First-principles data

[r2SCAN] metamunirite (sodium vanadium trioxide): E_f = -2.51 eV/atom; vs expt.: NaVO3 (C2/c): formation enthalpy -1150 kJ/mol, or -2.38 eV/atom
[r2SCAN] rhombohedral TaW4(11-20) slab (#166): workfunction = 4.78 eV